{"compound": "Co1 Fe2 Ni1(11-20)", "space_group": "R3m", "system": "t_film = 4.9 Å", "method": "LDA", "remark": "doubtful: the cells may differ in a second way, such as a distortion that only some of them made, so their differences needn't come from the stated change", "work function [eV]": 4.06}
{"compound": "L21 MnCo2Sn", "system": "substitutional Fe impurity at the Co site, substituted fraction x = 1/16", "method": "optPBE-vdW", "remark": "doubtful: it includes the strain energy of another functional's geometry", "substitution energy [eV]": 0.48}
{"compound": "tetragonal GeS2", "space_group": "I-42d", "measured": "volume = 22.88 Å³/atom (diffraction)", "method": "LDA", "remark": "doubtful: it relaxed to a cell whose proportions differ from the given one's by over 8%", "mean atomic volume [Å³ per atom]": 21.7}
{"compound": "H1 Te2 V1", "space_group": "R3m", "system": "sheet, 1 layer thick", "method": "r2SCAN+D3(BJ)", "formation enthalpy [eV per atom]": -0.23}